{"formula": "hexagonal NiMoP₂", "sg": "P6₃/mmc", "case": "(101̄0)-oriented surface, thickness t = 14.5 Å", "xc": "DFT-PBE", "mean distance to the closest neighbouring atom [Å]": 2.324, "film thickness (nucleus to nucleus) [Å]": 13.64, "shortest interatomic distance d_min [Å]": 2.237}
{"formula": "tetragonal Na₂HgO₂", "sg": "I4/mmm", "case": "(110)-oriented surface, thickness t = 7.4 Å", "xc": "PBE0@PBE", "EA [eV]": 2.26}
{"formula": "orthorhombic Ti₂HfCN₂", "sg": "Imm2", "case": "(010)-oriented surface, thickness t = 8.7 Å", "xc": "DFT-PBEsol", "DOS within ~0.2 eV of E_F [states/eV per atom]": 0.282}
{"formula": "monoclinic NiAl", "sg": "C2/m", "xc": "DFT-PBEsol", "DOS within ~0.2 eV of E_F [states/eV per atom]": 0.515}
{"formula": "CdGa₂O₄ spinel", "case": "neutral Cd vacancy, supercell of 28 atoms", "xc": "DFT-PBEsol", "mean outward displacement of first-shell atoms from the defect site [Å]": 0.041, "maximum change in position of a host atom [Å]": 0.065}
{"formula": "monoclinic TaNbC₂", "sg": "C2/m", "case": "(010)-oriented surface, thickness t = 14.2 Å", "xc": "DFT-PBE", "WF [eV]": 3.97}
{"formula": "HfPtS2Se2", "sg": "Pm", "case": "Br substituting for Se (next to 2 Hf and 1 Pt), 1 in 8", "xc": "r²SCAN+D3(BJ)", "remark": "doubtful", "total spin magnetic moment of the cell [μ_B]": 0.332, "maximum local spin moment [μ_B]": 0.137}
{"formula": "In₂TeSe", "case": "sheet", "xc": "DFT (LDA)", "remark": "doubtful", "VBM depth below vacuum [eV]": 5.88}
{"formula": "trigonal HfSeTe", "sg": "P3m1", "case": "Br-for-Se substitution, 1 of 9 replaced", "xc": "PBE+D3(BJ)", "substitution energy [eV]": -0.03}
{"formula": "monoclinic GeSi₂N₄", "sg": "Pm", "case": "In-for-Ge substitution (site 2 of 2), 1 of 4 replaced", "xc": "DFT-PBE", "remark": "doubtful: the moment doesn't fit the electron count, so bands are partly filled on this k-mesh", "total spin magnetic moment of the cell [μ_B]": 0.667, "maximum local spin moment [μ_B]": 0.257}
{"formula": "ZnO", "sg": "F-43m", "measured": "ZnO (P63mc): volume 11.90 Å³/atom (293 K, diffraction)", "xc": "SevenNet-0+D3(BJ) (machine-learned potential)", "cell volume per atom [Å³/atom]": 12.1}
{"formula": "cubic TeSe₃", "sg": "Im3̄m", "xc": "DFT-PBEsol", "cell volume per atom [Å³/atom]": 24.0}
{"formula": "monoclinic TiSnS₄", "sg": "P2/m", "case": "Ga-for-Sn substitution, 1 of 4 replaced", "xc": "r²SCAN+rVV10", "remark": "doubtful: it includes the strain energy of another functional's geometry", "substitution energy [eV]": 0.30}
{"formula": "trigonal Ge₃Si₅", "sg": "P3m1", "case": "neutral Ge vacancy (site 3 of 3), 32-atom cell, Ge-rich growth conditions", "xc": "vdW-DF", "remark": "doubtful: it includes the strain energy of another functional's geometry", "formation energy E_f [eV]": 2.39}
{"formula": "tetragonal GaPO₄", "sg": "I4̄", "measured": "GaPO4 (P3121): band gap 7.1 eV", "xc": "DFT-PBE", "theoretical VBM–CBM gap [eV]": 4.88}
{"formula": "2H-MoS2", "sg": "P63/mmc", "case": "neutral S-on-Mo antisite, under +1% of biaxial strain in the (0001) plane, 24-atom cell", "xc": "PBE+D3(BJ)", "mean outward displacement of first-shell atoms from the defect site [Å]": 0.026, "maximum change in position of a host atom [Å]": 0.053}
{"formula": "tetragonal MgPb₂O₃", "sg": "P4mm", "xc": "rev-vdW-DF2", "remark": "doubtful", "lattice constant c [Å]": 13.67}
{"formula": "monoclinic Na₂CoSnO₄", "sg": "C2/m", "case": "(010)-oriented surface, thickness t = 7.9 Å", "xc": "DFT-PBE", "WF [eV]": 3.93}
{"formula": "monoclinic Sc₄InN₅", "sg": "C2/m", "xc": "DFT-PBEsol", "m_e* [m_0]": 0.40}
{"formula": "hexagonal close-packed Os", "case": "neutral N at an interstitial site, 36-atom supercell at +1.5% (0001) epitaxial strain", "xc": "DFT-PBEsol", "DOS within ~0.4 eV of E_F [states/eV per atom]": 0.578}
{"formula": "tetragonal ZrTiO₄", "sg": "I4̄m2", "case": "Pd-for-Ti substitution, 20% Pd substitution", "measured": "undoped ZrTiO4 (alloy, Pbcn): band gap 3.65 eV (diffuse reflectance at room temperature)", "xc": "B3LYP", "theoretical largest gap near E_F [eV]": 3.110, "theoretical E_LUMO − E_HOMO [eV]": 3.110}
{"formula": "Sc2YInAl2N6", "sg": "P1", "case": "C substituting for N (site 2 of 6), 16.7% C", "xc": "DFT-PBE", "remark": "doubtful: the moment doesn't fit the electron count, so bands are partly filled on this k-mesh", "total spin magnetic moment of the cell [μ_B]": 0.600, "maximum local spin moment [μ_B]": 0.196}
{"formula": "orthorhombic GeTe", "sg": "Ibam", "measured": "GeTe (R3m): formation enthalpy -32.64 kJ/mol (298 K)", "xc": "DFT (LDA)", "remark": "doubtful: it includes the strain energy of another functional's geometry", "E_f [eV per atom]": 0.10}
{"formula": "orthorhombic Fe₂SeTe", "sg": "Pmmn", "case": "(100)-oriented surface, thickness t = 7.8 Å", "xc": "DFT (LDA)", "DOS within ~0.2 eV of E_F [states/eV per atom]": 1.063, "near-E_F spin polarization [%]": -30.97, "maximum local spin moment [μ_B]": 1.091}
{"formula": "tetragonal CuBiOTe", "sg": "P4/nmm", "case": "Zn-for-Cu substitution, 1 of 8 replaced", "xc": "DFT-PBEsol", "unit-cell edge length a [Å]": 4.010, "lattice constant c [Å]": 9.598, "average distance from the dopant site to its 8 nearest neighbors [Å]": 2.788, "volumetric strain based on volume per atom [%]": 1.335}
{"formula": "hexagonal MoP", "sg": "P6̄m2", "measured": "volume 14.35 Å³/atom (diffraction)", "xc": "PET-OMAD-S (machine-learned potential)", "cell volume per atom [Å³/atom]": 14.1}
{"formula": "trigonal FeCo₂Si₆", "sg": "P3̄m1", "xc": "DFT-PBEsol", "unit-cell edge length a [Å]": 3.758, "lattice constant c [Å]": 9.249, "density [g/cm3]": 5.024, "mean distance to the closest neighbouring atom [Å]": 2.300, "shortest interatomic distance d_min [Å]": 2.292}
{"formula": "orthorhombic HfSiO₄", "sg": "Pmn2₁", "case": "(100)-oriented surface, thickness t = 4.5 Å", "measured": "bulk HfSiO4 (amorphous): band gap 6.0 eV", "xc": "DFT-PBEsol", "theoretical VBM–CBM gap [eV]": 2.98}
{"formula": "rhombohedral Sc₂Se₂Te", "sg": "R3̄m", "case": "sheet, 2 monolayers", "xc": "rVV10", "energy of cleavage [J/m2]": 0.34}
{"formula": "Hf2Sn2TeS3Se4", "sg": "P1", "xc": "DFT-PBEsol", "m_e* [m_0]": 0.57}
{"formula": "monoclinic La₃YO₆", "sg": "Pm", "xc": "hybrid DFT (HSE06)", "theoretical largest gap near E_F [eV]": 5.340, "theoretical E_LUMO − E_HOMO [eV]": 5.340}
{"formula": "monoclinic TiPt₂S₂Se₄", "sg": "Cm", "xc": "r²SCAN+D3(BJ)", "m_e* [m_0]": 0.97}